Calculated properties

PET-OMAD-S (machine-learned potential) predicts that orthorhombic Si4 Ti2 V1 Zr1 [Pmmm] (at a pressure of 12 GPa) has an average volume per atom of 13.5 Å3/atom.
GGA-PBE gives orthorhombic C1 Hf4 N3 [Cmmm] an average volume per atom of 12.0 Å3/atom.
GGA-PBE gives NaCl-type CsCl (at a pressure of 4 GPa) an average volume per atom of 36.3 Å3/atom. When CsCl (Fm-3m) at ambient pressure is measured, the volume is 43.24 Å³/atom (diffraction).
PET-OMat-S (machine-learned potential) predicts that cubic La2 Mg1 S4 [Fd-3m] (at a pressure of 4.5 GPa) has an average volume per atom of 26.3 Å3/atom.
GGA-PBEsol predicts that trigonal Ga1 In2 N2 Sb1 [P3m1] has an average volume per atom of 18.3 Å3/atom.
r2SCAN+rVV10 gives Al2TeSe [R3m] an average volume per atom of 28.1 Å3/atom.
PET-OMAD-S (machine-learned potential) predicts that rhombohedral Cd1 Hg1 Se1 Te1 [R3m] (-1% strain applied along the [0001] axis) has an average volume per atom of 31.3 Å3/atom.
GGA-PBE predicts that Ta2SiC [P4/mmm] has an average volume per atom of 14.2 Å3/atom.
SevenNet-l3i5 (machine-learned potential) predicts that orthorhombic Al4 As3 N1 [Amm2] has an average volume per atom of 19.5 Å3/atom.
PET-OMat-S (machine-learned potential) gives hexagonal Mo3 N4 Nb1 [P-6m2] (under biaxial strain of +1% in the (10-10) plane) an average volume per atom of 10.5 Å3/atom.
GFN1-xTB (tight binding) predicts that rhombohedral As1 Ga2 In2 P3 [R3m] (under biaxial strain of -1.5% in the (0001) plane) has an average volume per atom of 23.8 Å3/atom.
PBE+D3(BJ) predicts that orthorhombic Nb1 S8 V1 W2 [Pmm2] (+1% strain applied along the [100] axis) has an average volume per atom of 17.6 Å3/atom.
GGA-PBE predicts that orthorhombic Cu1 Fe5 Pt2 [Cmmm] has an average volume per atom of 13.0 Å3/atom.
GFN1-xTB (tight binding) predicts that Al2PAs [P-4m2] has an average volume per atom of 21.4 Å3/atom.
GGA-PBE predicts that rhombohedral C2 Ta1 V1 [R-3m] (under biaxial strain of +3% in the (10-10) plane) has an average volume per atom of 10.6 Å3/atom.
GGA-PBEsol gives monoclinic In6 Se7 [P21/m] an average volume per atom of 25.3 Å3/atom. When In6 Se7 (P21) is measured, the volume is 25.55 Å³/atom (diffraction).
Stillinger-Weber (force field) gives Cd2HgTe3 [I-4m2] (-1.6% biaxial strain in the (001) plane) an average volume per atom of 33.4 Å3/atom.
PET-OMat-S (machine-learned potential) predicts that orthorhombic Cu4 In3 Sn1 [Pmm2] (-1% strain applied along the [100] axis) has an average volume per atom of 18.2 Å3/atom.
DFT-LDA gives triclinic Br7 Cl1 Ta1 Y1 [P1] (remark: doubtful: the cell may not be fully relaxed) an average volume per atom of 27.6 Å3/atom.
GGA-PBEsol predicts that tetragonal Na2 S4 Si1 Sr1 [I-42m] has an average volume per atom of 23.0 Å3/atom.
GGA-PBEsol predicts that tetragonal Ca1 La1 Sn6 [P4/mmm] (under biaxial strain of -2% in the (110) plane) has an average volume per atom of 25.5 Å3/atom.
PET-OMat-S (machine-learned potential) predicts that HfTi2VO8 [P2] (-2% uniaxial strain along [010]) has an average volume per atom of 12.3 Å3/atom.
GGA-PBE predicts that cubic NbC has an average volume per atom of 11.3 Å3/atom. As measured, NbC (Fm-3m) has a volume of 11.16 Å³/atom (diffraction).
PET-MAD-S 1.6 (machine-learned potential) gives Li2O [Pn-3m] an average volume per atom of 11.8 Å3/atom. Measurements on Li2O (Fm-3m) find a volume of 8.22 Å³/atom (diffraction).
r²SCAN gives cubic Al1 Ga3 P4 [P-43m] an average volume per atom of 20.6 Å3/atom.
DFT-LDA gives orthorhombic F10 Pb3 Sn1 [Pmmm] an average volume per atom of 13.3 Å3/atom.
SevenNet-0 (machine-learned potential) predicts that monoclinic Hg4 S1 Se3 [Pm] has an average volume per atom of 29.9 Å3/atom.
PET-OMat-S (machine-learned potential) predicts that tetragonal Mg3 Mn1 Te4 [P-4m2] has an average volume per atom of 33.9 Å3/atom.
PET-OMat-S (machine-learned potential) predicts that hexagonal Ag1 Pt1 [P-6m2] (+2.25% strain applied along the [0001] axis) has an average volume per atom of 16.6 Å3/atom.
PET-MAD-S 1.6 (machine-learned potential) gives δ-WN [P-6m2] (+2.4% uniaxial strain along [1-100]) an average volume per atom of 10.2 Å3/atom. When unstrained WN (P-6m2) is measured, the volume is 10.23 Å³/atom (diffraction).
GGA-PBEsol predicts that Ag2BiS3 [P21/c] has an average volume per atom of 23.3 Å3/atom.
GGA-PBEsol gives hexagonal O2 Sn1 [P63/mmc] an average volume per atom of 29.0 Å3/atom. In experiments on O2 Sn1 (P42/mnm), the volume is 11.91 Å³/atom (diffraction).